compound & space group & system & method & remark & volume [Å³ per atom] & expt. \\
\hline
titanium orthosilicate & I-4, #82 & - & rigid-ion Morse (force field) & - & 20.0 & - \\
Li$_{3}$Ni$_{3}$AgO$_{8}$ & R-3m, #166 & external pressure of 15 GPa & PBEsol & - & 8.2 & - \\
PdCd3 & Pm-3m & - & PBE & doubtful & 19.3 & - \\
niobium phosphide & P-6m2, #187 & - & revPBE & - & 16.2 & - \\
hcp Cu & P63/mmc & at 6 GPa & PET-OMAD-S (machine-learned potential) & - & 10.9 & Cu (Fm-3m) at ambient pressure: volume = 11.60 Å³/atom (diffraction) \\
layered perovskite KLaTiO$_{4}$ & - & -1.6% (001) biaxial strain & r2SCAN & - & 14.0 & unstrained KLaTiO4 (P4/nmm): volume = 14.20 Å³/atom (298 K, diffraction) \\
L12 Ni$_{3}$Fe & Pm-3m, #221 & - & r2SCAN & - & 10.8 & volume = 11.14 Å³/atom (diffraction) \\
Sr2PbTiO6 & P4/mmm & - & SevenNet-0 (machine-learned potential) & - & 14.0 & - \\
In3As2Sb & Imm2 & -2% uniaxial strain along [100] & PBE & - & 31.5 & - \\
Li2AuIn & F-43m & at 5 GPa & r2SCAN+SOC & - & 15.7 & Li2AuIn (F-43m) at ambient pressure: volume = 16.90 Å³/atom (diffraction) \\
half-Heusler ZrNiSn & F-43m & - & PBEsol & - & 18.6 & volume = 19.04 Å³/atom (diffraction) \\
MgZnO$_{2}$ & P3m1, #156 & under uniaxial strain of -1.5% in the [1-100] direction & RPBE & - & 12.6 & - \\